crystal	symmetry	system	method	result	experimental value
B2 ruthenium monoaluminide	Pm-3m	-	GGA-PBE	ΔH_f -0.6 eV/atom	formation enthalpy -109 kJ/mol (calorimetry)
hafnium molybdenum sulfide HfMoS4	Pm	atomically thin sheet, 2-layer	PBE+D3(BJ)	mean nearest-neighbour (NN) spacing 2.444 angstrom; vertical distance between the top and bottom atoms 9.104 angstrom; mean layer spacing 5.919 angstrom	-